Computed values

r2SCAN+U gives LaCoO3 (Pm-3m, #221) a largest atomic moment of 1.97 μB and a size of the spin polarisation at Fermi level of 100 %.
r2SCAN meta-GGA gives Li2GeVO5 (P4/nmm, #129) a largest atomic moment of 0.70 μB, a magnetisation of 0.12 T and a lead of parallel spins over the best other order of 0.0 meV per magnetic atom.
r2SCAN+U predicts that LiMnF3 (R3m) has a largest atomic moment of 4.24 μB, a magnetisation of 0.00 T and a lead of parallel spins over the best other order of -5 meV per magnetic atom.
r2SCAN meta-GGA gives KBaMn4P4 (P4/mmm, #123) a largest atomic moment of 3.56 μB, a magnetisation of 0.00 T, a size of the spin polarisation at Fermi level of 0.0 % and a lead of parallel spins over the best other order of -400.1 meV per magnetic atom.
r2SCAN meta-GGA predicts that Y2V2O7 (Fd-3m, #227) (remark: the magnetic order is undecided) has a largest atomic moment of 0.81 μB.
r2SCAN+rVV10 predicts that K2NiFeO4 (I-4, #82) has a largest atomic moment of 3.39 μB, a magnetisation of 0.20 T and a lead of parallel spins over the best other order of -413 meV per magnetic atom.
r2SCAN meta-GGA gives NpRh2GaSi (P4/nmm, #129) a largest atomic moment of 3.63 μB, a magnetisation of 0.00 T, a size of the spin polarisation at Fermi level of 0.0 % and a lead of parallel spins over the best other order of -18 meV per magnetic atom.
r2SCAN meta-GGA predicts that Rb2ReO4 (C2/m, #12) has a largest atomic moment of 0.28 μB, a magnetisation of 0.00 T and a lead of parallel spins over the best other order of -3 meV per magnetic atom.
r2SCAN meta-GGA gives K6NiCrS6 (Cm, #8) a largest atomic moment of 1.87 μB, a magnetisation of 0.00 T and a lead of parallel spins over the best other order of -14 meV per magnetic atom.
r2SCAN meta-GGA gives Gd3MgPtAu (P3m1) a largest atomic moment of 7.21 μB, a magnetisation of 1.80 T, a size of the spin polarisation at Fermi level of 16 % and a lead of parallel spins over the best other order of 1 meV per magnetic atom.
r2SCAN+U gives LiMnPd3O5 (F222) (remark: the magnetic order is undecided) a largest atomic moment of 3.38 μB, a magnetisation of 0.00 T, a size of the spin polarisation at Fermi level of 0.0 % and a lead of parallel spins over the best other order of -2 meV per magnetic atom.
r2SCAN+U+rVV10 predicts that CaMn2O4 (C2221, #20) has a largest atomic moment of 3.31 μB, a magnetisation of 0.00 T and a lead of parallel spins over the best other order of -10.6 meV per magnetic atom. Experiment gives CaMn2O4 (orthorhombic, Pbcm) an ordered moment of 3.6 μB (for Mn, 4.2 K).
r2SCAN+U+rVV10 predicts that K2CrF4 (P21/c, #14) (remark: the magnetic order is undecided) has a largest atomic moment of 3.05 μB, a magnetisation of 0.41 T and a lead of parallel spins over the best other order of 0.0 meV per magnetic atom.
r2SCAN+U predicts that Nd2NiO4 (I4/mmm) (remark: 4f moments left out) has a largest atomic moment of 1.59 μB, a magnetisation of 0.00 T and a lead of parallel spins over the best other order of -153 meV per magnetic atom. In experiments on Nd2NiO4 (P42/ncm), the ordered moment is 3.2 μB (for Nd, at 1.5 K, by neutron diffraction, on a polycrystal).
r2SCAN meta-GGA gives YTaCo4Sn2 (I41/amd, #141) a largest atomic moment of 1.22 μB, a magnetisation of 0.38 T, a size of the spin polarisation at Fermi level of 100 % and a lead of parallel spins over the best other order of 106 meV per magnetic atom.
r2SCAN+U gives La2NiVO6 (P-1) a largest atomic moment of 1.68 μB and a magnetisation of 0.00 T.